Benchmark for (C4H4N2)(C2I2) (P-1)

Volume. Measurements give 15.73 Å³/atom (293 K, diffraction). Calculations give 15.54 Å³/atom with r2SCAN+D4 and 15.1 Å³/atom with r2SCAN+rVV10.